Zr2MoGa2 (P4/mbm)
functional: DFT-PBEsol
mean atomic volume: 18 A^3/atom

Sn (Cmcm), -3% biaxial strain in the (001) plane
functional: PET-MAD-S 1.6 (machine-learned potential)
mean atomic volume: 37 A^3/atom
measured: unstrained Sn (I41/amd): volume 27.06 Å³/atom (298 K, diffraction)